DFT results

Crystal, Symmetry, Case, Theory, Remark, Result, observed
HfGeSi2O8, I-4m2, (001) in-plane biaxial strain of -2%, PBEsol, -, a 6.265 angstrom; c 6.091 angstrom; calculated density 6.046 g/cm³; ⟨dNN⟩ 1.696 angstrom; shortest center-to-vertex distance in the Hf coordination polyhedron 2.011 angstrom; d_max from Hf to its first coordination shell 2.280 angstrom, -
Hf2NbTiO8, P-4m2, -, PET-OMat-S (machine-learned potential), without LO-TO splitting, ω_max(Γ) 669 cm^-1, -
magnesium sulfide (MgS), P63mc, -1.5% [1-100] uniaxial strain, HSE06@PBE, -, calculated band gap Eg 4.38 eV, -
zincblende zinc selenide, -, -, PBEsol+D3(BJ), -, mean atomic volume 22.3 Å3/atom, volume 22.55 Å³/atom (diffraction)
HgMgSe2, P3m1, "P3m1-type order, 25% pairs of dissimilar atoms", SevenNet-l3i5 (machine-learned potential), -, heat of formation -0.71 eV/atom, -
La2Mn3AuSi4, P-4m2, (001) in-plane biaxial strain of +1%, LDA, -, mean atomic volume 16.8 Å3/atom, -
SnGeSi2O8, Pm, "ε_biax = +1.5% in the (001) plane, all other strains zero", SevenNet-l3i5+D3(BJ) (machine-learned potential), -, strain energy 7.309 meV/atom; average in-plane stress (tensile positive) 8.136 GPa, -
tantala (Ta2O5), Cmmm, (001) in-plane biaxial strain of -1%, PET-OMat-S+D3(BJ) (machine-learned potential), -, mean atomic volume 13.7 Å3/atom, unstrained Ta2O5 (Pmmm): volume 12.73 Å³/atom (diffraction)
L12 Ni3Fe, Pm-3m, (001) in-plane biaxial strain of -4.5%, PBE, -, net magnetic moment μ 1.17 μB/atom, "unstrained Fe0.25Ni0.75 (Pm-3m): saturation moment per atom 1.22 μB (single crystal, 300 K, atomically ordered, volume magnetization)"
HZO (HfZrO4), P-4m2, "ε = -1.5% along [001], all other strain components zero", PBEsol, -, calculated band gap Eg 4.08 eV, -
Co2MoVP4, P-6m2, -, MACE-MPA-0 (machine-learned potential), -, mean atomic volume 12.6 Å3/atom, -
Sn2GeC, Pm, -, LDA, -, calculated band gap Eg 0.00 eV, -
Mo6TlTe8, R-3, at the lattice parameters of Mo6TlSe8, SCAN, -, DOS near EF (about ±0.4 eV) 0.389 states/eV per atom, -
BaPbSn2O6, P4/mmm, -, PBEsol, -, mean atomic volume 13.8 Å3/atom, -
GeBiSb3Te7, P3m1, (0001) in-plane biaxial strain of +1.5%, r²SCAN+rVV10, -, mean atomic volume 32.6 Å3/atom, -
AgNa7O4, R-3m, -, WC, -, elastic constant C11 51.35 GPa; elastic constant C12 32.31 GPa; elastic constant C13 27.78 GPa; elastic constant C33 50.28 GPa; elastic constant C44 1.55 GPa, -